Simulation summary

We ran r²SCAN on xenotime-type lutetium orthoarsenate (remark: without LO-TO splitting) and found that its ω_max(Γ) is 895 cm-1. Experimentally, LuAsO4 (I41/amd) has a highest zone-centre phonon of 905 cm⁻¹ (polarised Raman). We ran r2SCAN+rVV10 on CrPTe3 (C2/m) and found that its volume is 27.5 Å^3/atom.